{"formula": "Hg2STe", "sg": "P3m1", "xc": "DFT (PBEsol)", "density ρ [g/cm^3]": 7.787, "average distance from each atom to its closest neighbor [angstrom]": 2.644, "a [angstrom]": 4.385, "cell length c [angstrom]": 14.36, "Hg-site bond length averaged over the 4 nearest neighbours [angstrom]": 2.694}
{"formula": "PtCoB2", "sg": "I-4m2", "xc": "PET-OMat-S (machine-learned potential)", "ΔH_f [eV atom⁻¹]": -0.07}
{"formula": "silver(I) iodide-IV", "case": "+1.5% biaxial strain in the (001) plane", "observed": "unstrained AgI (P63mc): band gap = 2.8 eV", "xc": "r2SCAN0", "calculated lowest direct bandgap [eV]": 3.213}
{"formula": "InAl2BN4", "sg": "P3m1", "xc": "DFT (r2SCAN)", "calculated electronic band gap [eV]": 1.61}
{"formula": "Mo₄Se₅Te₃", "sg": "Pm", "case": "-1.5% biaxial strain in the (001) plane, other dimensions held", "xc": "SevenNet-0+D3(BJ) (machine-learned potential)", "strain energy [meV per atom]": 5.907, "direction-averaged in-plane stress σ_ip (positive for tension) [GPa]": -2.952}
{"formula": "Si₂CGe", "sg": "P3m1", "case": "+3% biaxial strain in the (0001) plane", "xc": "DFT (PBEsol)", "average DOS within approximately ±0.2 eV of the Fermi level [states/eV per atom]": 0.123, "strain energy [meV per atom]": 18.04, "direction-averaged in-plane stress σ_ip (positive for tension) [GPa]": 6.188}
{"formula": "ZrSi₃O₈", "sg": "R3m", "xc": "DFT (PBEsol)", "ΔH_f [eV atom⁻¹]": -2.91}
{"formula": "In₄Ga₃AlN₈ (indium gallium aluminum nitride)", "sg": "Pm", "xc": "PET-OMAD-S (machine-learned potential)", "average volume per atom [A^3/atom]": 13.2}